Computed values

PET-MAD-S 1.6 (machine-learned potential) run on ZrTiSe4 [P-4m2], at 4.5 GPa finished: atomic volume = 22.1 Å3/atom; vs measured: ZrTiSe4 (P2/m) at ambient pressure: volume 23.13 Å³/atom (diffraction)
PBEsol run on AlGaO6Sc2 [No. 146] finished: unit-cell edge length a = 5.117 Å, lattice parameter c = 13.47 Å, density = 4.608 g cm⁻³, average nearest-neighbor distance ⟨dNN⟩ = 1.937 Å, shortest Ga–neighbor distance in the first coordination shell = 1.935 Å, d_max from Ga to its first coordination shell = 2.092 Å